crystal  symmetry  system  functional  remark  result  measured
Y₆O₆TeS₂  P3̄1m  at the lattice parameters of Sm₆O₆TeS₂  HSE06  -  calculated direct band gap 3.029 eV  -
CsCl-type cobalt monosilicide  Pm3̄m  AFM, alternating (111) planes  PBEsol  -  volume per atom 10.5 Å³/atom  -
As₂Se₃ (diarsenic triselenide)  C2/m  ε_[010] = -1%, uniaxial  PET-OMAD-S+D3(BJ) (machine-learned potential)  -  volume per atom 21.2 Å³/atom  unstrained As2Se3 (C2/m): volume 23.13 Å³/atom (diffraction)
Co₂Ni₃Cu₂Al₇ intermetallic  Amm2  -  LDA (VWN)  -  DOS within ~0.4 eV of E_F 0.387 states/eV per atom  -
MnPt2Ni3  Pmmm  at 8 GPa  PBEsol  -  length of lattice vector a 2.641 Å; cell length b 3.456 Å; unit-cell parameter c 7.819 Å; ρ_calc 14.45 g/cm^3; nearest-neighbor distance averaged over all atoms 2.494 Å; shortest Ni–neighbor distance in the first coordination shell 2.410 Å  -
Zr3S4Te2  P3m1  -  r²SCAN+D3(BJ)  -  length of lattice vector a 3.762 Å; unit-cell parameter c 18.59 Å; ρ_calc 4.790 g/cm^3; nearest-neighbor distance averaged over all atoms 2.637 Å  -
Heusler MnCo2Si  Fm-3m  +2.4% biaxial strain in the (001) plane, other dimensions held  TM  -  net spin moment 1.25 μ_B/atom  unstrained MnCo2Si (Fm-3m): saturation moment per atom 1.24 μB (bulk)
Au2CuSn  Fm-3m  -  rev-vdW-DF2  -  calculated band-gap energy 0.00 eV  -
barium calcium titanium oxide (BaCaTi₂O₆)  Pmm2  -  GW (G₀W₀@r²SCAN)  -  calculated direct band gap 4.209 eV  -
indium gallium phosphide (InGa₃P₄)  P4̄m2  -  r²SCAN  -  calculated direct band gap 1.770 eV  -
niobium manganese chromium boride (Nb₄MnCrB₄)  P4/m  -  HSE06  -  DOS within ~0.2 eV of E_F 0.198 states/eV per atom; G_H 220.0 GPa; polycrystalline Young's modulus (Hill) 524.5 GPa; stiffness matrix element C11 554.5 GPa; stiffness matrix element C12 130.3 GPa; stiffness matrix element C13 160.7 GPa  -
sodium nickel platinum selenide (Na₄NiPtSe₄)  Cm  -  GW (G₀W₀@r²SCAN)  -  calculated band-gap energy 1.51 eV  -
molybdenum chromium platinum nitride (Mo₂CrPtN)  P4/mmm  -  PBEsol  without LO-TO splitting  ω_max(Γ) 662 1/cm  -
ZrPdNiAl intermetallic  P6̄m2  -  TM  -  volume per atom 15.7 Å³/atom  -
Pu (plutonium)  Fddd  +1.2% isotropic strain within the (010) plane  LDA  -  DOS within ~0.2 eV of E_F 2.119 states/eV per atom; mean Fermi speed 2.449 10⁵ m/s  -
LiC₂Se₂  C2/m  -  evGW0@r²SCAN  -  calculated band-gap energy 1.32 eV  -
TiNb₂Ru₄Al intermetallic  R3̄m  R3̄m ordering, 50% unlike pairs  SevenNet-l3i5 (machine-learned potential)  -  ΔE_f -0.54 eV atom⁻¹  -
CuNi₂In₂ intermetallic  P3̄m1  -  v2-sregTM  -  DOS within ~0.2 eV of E_F 0.580 states/eV per atom  -
HfTaTi2O8  C2/m  -  MS-B86bl  -  calculated band-gap energy 0.00 eV  -
LaY2Co2B2P3  I4/mmm  -  PBEsol  -  ρ_calc 5.505 g/cm^3; nearest-neighbor distance averaged over all atoms 2.296 Å; length of lattice vector a 3.894 Å; unit-cell parameter c 21.84 Å; average first-shell bond length around the P site 2.632 Å  -
tantalum vanadium nitride (Ta₂VN₃)  P6̄  -  r²SCAN  -  volume per atom 10.7 Å³/atom  -
lithium calcium ruthenium oxide (LiCa₂RuO₆)  I4/m  ε_[110] = +1.6%, uniaxial  HSE06  doubtful: the cells may differ in a second way, such as a distortion that only some of them made, so their differences needn't come from the stated change  maximum local spin moment 0.564 μB; E(ε) − E(0) -19.26 meV atom⁻¹; uniaxial tensile stress (negative in compression) 0.746 GPa  -
lanthanum manganese iridium phosphide (LaMnIrP₂)  F222  -  PBEsol  -  ρ_calc 8.999 g/cm^3; nearest-neighbor distance averaged over all atoms 2.408 Å; length of lattice vector a 5.573 Å; cell length b 10.66 Å; unit-cell parameter c 16.69 Å; average nearest-neighbor distance at the 4-coordinate Ir site 2.340 Å  -
M'-LuTaO4  P2/c  -  r²SCAN  -  hole eff. mass (directional harmonic avg.) 2.019 m0; median optical transition energy 9.289 eV  -